Simulation summary

- ordered In$_{0.75}$Ga$_{0.25}$P$_{0.75}$As$_{0.25}$ (space group Cm), under biaxial strain of +1.2% in the (001) plane: GW (G0W0@r2SCAN) computed energy band gap 1.0 eV
- ordered Mg$_{0.25}$Zn$_{0.25}$Cd$_{0.5}$S$_{0.25}$Te$_{0.75}$ (space group Pm): evGW@r2SCAN computed energy band gap 1.8 eV
- TiIrRuSn (space group I$\bar{4}$m2): AM05 computed energy band gap 0.0 eV
- ordered InGa$_{0.5}$Al$_{0.5}$O$_3$ (space group P$\bar{6}$m2), under biaxial strain of +1.6% in the (0001) plane: PBE0 computed energy band gap 4.1 eV
- Ag$_3$NbO$_4$ (space group Imm2): HSE06 computed energy band gap 1.8 eV
- ScPt2Si2 (space group I4/mmm), on the lattice of ScNi2Si2: HSE06 computed energy band gap 0.0 eV
- ZnO (space group P3m1): GW (G0W0@HSE06) computed energy band gap 3.0 eV; vs observed: ZnO (phase not stated): band gap = 3.4 eV (intrinsic, undoped)
- Tl$_2$PbGeBr$_6$ (space group R3): BLYP computed energy band gap 2.4 eV
- Mg2Rh3In (space group Cmmm), -2.25% uniaxial strain along [100]: PBEsol computed energy band gap 0.0 eV
- MgP$_2$ (space group Pna2$_1$): HISS+SOC computed energy band gap 2.3 eV
- LaPbSbO6 (space group P312): HSE06 computed energy band gap 3.7 eV
- ε-indium(II) selenide (space group P$\bar{6}$m2), under biaxial strain of +2.4% in the (0001) plane: LDA computed energy band gap 0.0 eV; vs observed: unstrained InSe (P-6m2): band gap = 1.31 eV (4 K, near-band-edge photoluminescence peak)
- AcSCl (space group F$\bar{4}$3m), under biaxial strain of -1% in the (111) plane: HSE12 computed energy band gap 5.1 eV
- ordered Sn$_{0.6}$Ge$_{0.4}$S$_2$ (space group P$\bar{3}$m1), ε$_{biax}$ = -2.4% in the (0001) plane, all other strains zero: rev-vdW-DF2 computed energy band gap 0.5 eV
- Ga$_2$Se$_5$ (space group I4/m): HSE06 computed energy band gap 2.4 eV
- ordered Ca$_{0.2}$Ba$_{0.8}$Se$_{0.6}$S$_{0.4}$ (space group Cm), lattice fixed to that of CaPb$_4$Se$_3$S$_2$: sX-LDA computed energy band gap 2.1 eV
- Zr$_2$GeAsTe$_2$ (space group P$\bar{4}$m2): vdW-DF3-opt1 computed energy band gap 0.0 eV
- Na$_2$TlBiI$_4$Br$_2$ (space group P1): PBEsol+D3(BJ) computed energy band gap 2.4 eV
- ScInZn$_2$Rh$_2$O$_8$ (space group C2/m): evGW0@PBEsol computed energy band gap 2.0 eV
- YHfAl (space group P4/nmm): r2SCAN+SOC computed energy band gap 0.0 eV
- Fe2AlSi (space group P4/mmm), -1.2% biaxial strain in the (100) plane: SCAN computed energy band gap 0.0 eV
- TiCuGe (space group P4/nmm), lattice fixed to that of ZrCuGe: r2SCAN+SOC computed energy band gap 0.0 eV
- NbSb (space group P2$_1$3): LDA computed energy band gap 0.0 eV
- CsRbAu2 (space group P4/mmm): OFR2 computed energy band gap 0.7 eV
- LiCd$_2$GaS$_4$ (space group I$\bar{4}$2m), under biaxial strain of -1.5% in the (001) plane: HSE06 computed energy band gap 3.0 eV
- PbGeSTe (space group Cm): vdW-DF3-opt2 computed energy band gap 0.6 eV
- ordered Cd$_{0.75}$Zn$_{0.25}$O (space group P$\bar{4}$3m): HISS computed energy band gap 2.0 eV; vs observed: Cd0.75Zn0.25O (alloy, Fm-3m): optical gap = 2.8 eV
- ZnScZr2 (space group P4mm), on the lattice of MgScZr2: HSE06 computed energy band gap 0.0 eV
- r-boron nitride, uniaxially strained by +2% along [11$\bar{2}$0], zero transverse strain: LDA computed energy band gap 3.8 eV; vs observed: unstrained BN (3-layer polytype, R3m): optical gap = 5.95 eV (8 K, micro-photoluminescence)
- BaPtTlSn$_2$ (space group Imm2): HSE06 computed energy band gap 0.0 eV
- Sc$_2$Ni$_2$Si (space group Immm), under biaxial strain of -1.5% in the (001) plane: LDA computed energy band gap 0.0 eV
- Rb$_2$GaH$_5$ (space group I4mm), lattice fixed to that of Rb$_2$AuH$_5$: PBEsol computed energy band gap 1.1 eV